formula	symmetry	case	functional	remark	result	observed
PdTe2	P-3m1	dilute Au solute	r2SCAN+rVV10	it replaces Pd; with a chemical potential of -1.05 eV for the replaced atom	solution energy referenced to the solute's elemental chemical potential -0.08 eV	-
half-Heusler IrTiSb	F-43m	(110) facet, IrTiSb-terminated, with IrTiSb beneath	DFT (r2SCAN)	-	out-of-plane displacement of outer titanium atoms (positive away from the slab centre) -0.16 Å; out-of-plane displacement of outer iridium atoms (positive away from the slab centre) -0.20 Å; out-of-plane displacement of outer antimony atoms (positive away from the slab centre) 0.23 Å	-
Zn2SrAs2	P-3m1	Fe-on-Zn substitution	r2SCAN with HSE06 band edges	-	emission bandwidth at 300 K for hole capture by a center of charge -1 0.25 eV	-
AuBaSbTe3	P21/m	(11-1) facet, Te-terminated, with Ba beneath, from the bulk band edges	r2SCAN+rVV10	-	ionization energy 3.99 eV	-
BiHSe2O6	Cc	interstitial O	hybrid DFT (HSE06)	further charges may be stable	E(0/2-) - E_VBM 2.53 eV; E_CBM - E(0/2-) 2.35 eV	-
cubic AlP	-	(110) facet, AlP-terminated, with AlP beneath, from the bulk band edges	DFT (r2SCAN)	-	electron affinity 4.01 eV	-
Nb5N6	P63/mcm	(0001) surface, ending in half a plane of Nb over 3 N	DFT (r2SCAN)	-	out-of-plane displacement of outer niobium atoms (positive away from the slab centre) -0.36 Å	-
ordered Sr0.75Ca0.25O	Cmmm	O vacancy, site 4i at 0 0.26 0	r2SCAN with HSE06 band edges	further charges may be stable	unpaired electron number in the q = +2 state 0.00; unpaired electron number in the q = +1 state 1; unpaired electron number in the q = 0 state 0.00	-
BaLaAlO4	P212121	(001) surface, ending in La over O, from the bulk band edges	hybrid DFT (HSE06)	-	electron affinity -0.95 eV	-
MnMgSe2	P-4m2	(001) facet, terminated by a half layer of Mg, with Se beneath	r2SCAN+rVV10	-	E − E_VBM of occupied surface states 0.95 eV; azimuthally averaged tensile surface stress -1.1 N/m	-
Sr3SbBO3	P63/mmc	O vacancy, in the growth that favours it most	r2SCAN with HSE06 band edges	-	E_form at the VBM (q = +2) 0.07 eV; E_form at the VBM (q = +1) 0.46 eV; E_form at the VBM (q = 0) 1.43 eV; E_form at the VBM (q = -1) 4.50 eV; E_form at the VBM (q = -2) 7.87 eV	-
CH10AlFN2O6P2	Cmcm	C vacancy	r2SCAN+rVV10 with HSE06 band edges	further charges may be stable	emission linewidth at 300 K for electron capture by the +2 charge state 0.99 eV	-
HgAg2GeS4	I-42m	H interstitial defect	r2SCAN with HSE06 band edges	-	E(+/0) - E_VBM 1.22 eV; E_CBM - E(+/0) 0.01 eV	-
SnTi2Sc	Cmcm	(001) facet, SnTi2Sc-terminated, with SnTi2Sc beneath	DFT (r2SCAN)	-	electron work function 3.78 eV	-
Rh2O3(II)-type Fe2O3	-	(100) facet, O-terminated, with Fe beneath, from the bulk band edges	hybrid DFT (HSE06)	-	ionization energy 6.76 eV	Fe2O3 (hematite (alpha, corundum type), R-3c): ionisation energy 6.6 eV (film, photoelectron spectroscopy)
Cr2ZrTaO8	Cmmm	(110) surface, ending in 2 O over 2 Cr and, on the other side, ending in 2 O over ZrTa	DFT (r2SCAN)	-	surface energy averaged over both terminations 1.22 J m⁻²; mean direction-averaged surface stress (tensile positive) 0.7 N/m	-